Ag2CdSiS4 (space group Pmn21), Ga substituting for Si, 1 in 4
functional: DFT-r2SCAN
a-axis lattice constant: 7.649 angstrom
b-axis lattice constant: 7.079 angstrom
c lattice constant: 6.618 angstrom
average distance from the dopant site to its 4 nearest neighbors: 2.272 angstrom
change in average atomic volume: 0.682 %

V2TiSe6, atomically thin sheet
functional: DFT-PBEsol
a-axis lattice constant: 3.333 angstrom
b-axis lattice constant: 17.33 angstrom
vertical height h between the lowest and highest atoms: 3.184 angstrom

Cu8Ag8PO11 (space group C222)
functional: DFT-r2SCAN
a-axis lattice constant: 8.471 angstrom
b-axis lattice constant: 10.82 angstrom
c lattice constant: 8.356 angstrom

Np2NSb (space group R-3m), C atom occupying a N lattice site, 14.3% C
functional: DFT-PBEsol
a-axis lattice constant: 3.312 angstrom
c lattice constant: 24.11 angstrom
average distance from the dopant site to its 6 nearest neighbors: 2.398 angstrom
change in average atomic volume: -0.248 %

Ga7As2Sb5 (space group I-4m2), Te substituting for Sb (site 3 of 3), 1 in 10
functional: DFT-r2SCAN
a-axis lattice constant: 4.276 angstrom
average distance from the dopant site to its 4 nearest neighbors: 2.740 angstrom
change in average atomic volume: 1.391 %

In4N3As (space group Pmm2), Si substituting for In (next to 2 N), 1 in 16
functional: DFT-r2SCAN
a-axis lattice constant: 3.709 angstrom
b-axis lattice constant: 7.382 angstrom
c lattice constant: 5.209 angstrom
average distance from the dopant site to its 2 nearest neighbors: 1.803 angstrom
change in average atomic volume: -1.855 %

SiC (space group P3m1), Be atom occupying a Si lattice site (site 1 of 5), 20% Be
functional: DFT-r2SCAN
a-axis lattice constant: 3.043 angstrom
c lattice constant: 12.77 angstrom
average distance from the dopant site to its 4 nearest neighbors: 1.931 angstrom
change in average atomic volume: -0.818 %

chalcopyrite SnZnAs2 (space group I-42d), Fe atom occupying a Zn lattice site, 1 in 8
functional: DFT-r2SCAN
a-axis lattice constant: 5.877 angstrom
c lattice constant: 11.71 angstrom
average distance from the dopant site to its 4 nearest neighbors: 2.434 angstrom
change in average atomic volume: -0.102 %

Ga2Al4N3P3 (space group P3m1)
functional: DFT-r2SCAN
a-axis lattice constant: 3.502 angstrom
c lattice constant: 17.11 angstrom

AgAlSe2O8 (space group C2/m)
functional: DFT-r2SCAN
a-axis lattice constant: 8.099 angstrom
b-axis lattice constant: 5.314 angstrom
c lattice constant: 7.239 angstrom

In2AgNi2, (0001)-cut slab, about 10 Å thick (on the ordered crystal's own axes)
functional: DFT-PBEsol
a-axis lattice constant: 4.300 angstrom
average distance from each atom to its closest neighbor: 2.560 angstrom
vertical height h between the lowest and highest atoms: 8.924 angstrom

CsSnBr3 (space group P4/mbm)
functional: DFT-HSE06
a-axis lattice constant: 8.209 angstrom
c lattice constant: 5.902 angstrom
D_calc: 4.103 g/cm^3
average distance from each atom to its closest neighbor: 3.118 angstrom
avg. distance from Sn to its 6 NNs: 2.947 angstrom
expt.: a = 8.179, c = 5.819 Å (270 K, synchrotron X-ray powder diffraction)

Y2Rh3Cu (space group R-3m), Au substituting for Cu, 25% Au
functional: DFT-r2SCAN
a-axis lattice constant: 5.403 angstrom
c lattice constant: 12.44 angstrom
average distance from the dopant site to its 6 nearest neighbors: 2.670 angstrom
change in average atomic volume: 1.572 %

In5P2AsSb2 (space group Cm)
functional: DFT-r2SCAN
a-axis lattice constant: 7.586 angstrom
b-axis lattice constant: 21.99 angstrom
c lattice constant: 4.377 angstrom

SnPt6Ti (space group P4/mmm)
functional: DFT-r2SCAN
a-axis lattice constant: 3.967 angstrom
c lattice constant: 7.981 angstrom

BiBa4I5 (space group Immm)
functional: DFT-HSE06
a-axis lattice constant: 5.241 angstrom
b-axis lattice constant: 9.494 angstrom
c lattice constant: 20.12 angstrom